PBEsol run on tetragonal Al₃Ge₂ (P4/mbm, No. 127) (remark: doubtful: it includes the strain energy of another functional's geometry) finished: formation energy from the elements = 0.13 eV/atom
r2SCAN run on InAlHf2O6 (P4/mmm) finished: formation energy from the elements = -2.46 eV/atom
LDA run on spinel cadmium aluminate (remark: doubtful: it includes the strain energy of another functional's geometry) finished: formation energy from the elements = -2.95 eV/atom; vs experiment: formation enthalpy = -1917 kJ/mol, or -2.838 eV/atom (298 K, Kubaschewski's thermochemical tables)
r2SCAN run on tetragonal ordered SnTe₀.₅S₀.₅ (P4/mmm, No. 123) finished: formation energy from the elements = -0.24 eV/atom
PBEsol run on cubic LaCa₂ (Fd3̄m, No. 227) finished: formation energy from the elements = 0.29 eV/atom
PBE run on orthorhombic V₂TaHfSi₄ (Pmmm, No. 47) finished: formation energy from the elements = -0.28 eV/atom
PBEsol run on rhombohedral Co₃TaLi₄O₈ (R3̄m, No. 166) finished: formation energy from the elements = -1.78 eV/atom
r²SCAN+D3(BJ) run on orthorhombic Al₂Ga₂Sb₃As (Fmm2, No. 42) (remark: doubtful: it includes the strain energy of another functional's geometry) finished: formation energy from the elements = -0.29 eV/atom
r2SCAN run on Li3Fe3PdO8 (R-3m) finished: formation energy from the elements = -1.63 eV/atom
SevenNet-l3i5+D3(BJ) (machine-learned potential) run on InGa3Se3S (P3m1) finished: formation energy from the elements = -0.57 eV/atom
PBE run on BaPbRu2O6 (Imm2) finished: formation energy from the elements = -1.35 eV/atom
r2SCAN run on orthorhombic PbHfO₃ (lead hafnate) (Pnma, No. 62) (remark: doubtful: it includes the strain energy of another functional's geometry) finished: formation energy from the elements = -2.88 eV/atom
BLYP run on monoclinic In₄N₂PSb (Cm, No. 8) (remark: doubtful: it includes the strain energy of another functional's geometry) finished: formation energy from the elements = 0.26 eV/atom
r2SCAN run on Cs2LiAlI6 (P4/mmm) (remark: doubtful: it includes the strain energy of another functional's geometry) finished: formation energy from the elements = -1.36 eV/atom
PET-OMat-S (machine-learned potential) run on cubic BiNiCuAg (F4̄3m, No. 216) finished: formation energy from the elements = 0.29 eV/atom
optB88-vdW run on monoclinic PtTaS₄ (P2/m, No. 10) finished: formation energy from the elements = -0.81 eV/atom